DFT results

Calculations on orthorhombic SnGe₂N₄ (space group Imma) (biaxially strained by +1% in the (001) plane) with HSE06@PBE yield a calculated smallest direct gap of 1.687 eV.

With PET-OMat-S+D3(BJ) (machine-learned potential), we obtain for monoclinic ordered Ga₀.₅Al₀.₅Sb (space group Cm) an elastic Debye temperature of 264.4 K.

With HSE06@PBE, we obtain for rhombohedral BiAlO₃ (space group R3m) a calculated smallest direct gap of 4.016 eV.

With PBE, we obtain for monoclinic TaNbO₅ (space group Pm) (uniaxial strain ∥ [001]: +1.5%, transverse dimensions constant) (remark: doubtful) a mean electron effective mass of 0.59 electron masses.

Calculations on tetragonal HfAlC₂ (space group P4/mmm) with PET-OMat-S (machine-learned potential) yield a volume of 11.5 Å³ per atom.

Calculations on orthorhombic KFeHf₂O₆ (space group Amm2) with PBEsol yield a density of 6.707 g/cm³, a mean distance to the nearest neighbour of 2.062 Å, a lattice constant a of 8.098 Å, a lattice constant b of 5.635 Å, a lattice constant c of 5.945 Å and a mean distance from the Fe site to its 11 nearest neighbours of 2.664 Å.

Calculations on rock-salt GaP (space group Fm-3m) with GFN1-xTB (tight binding) yield a volume of 18.6 Å³ per atom. In experiments on GaP (F-43m), the volume is 20.24 Å³/atom (diffraction).

With PET-OMAD-S (machine-learned potential), we obtain for tetragonal ordered In₀.₅Sc₀.₅N (space group P-4m2) (remark: without LO-TO splitting) a highest zone-center phonon frequency of 586 cm⁻¹.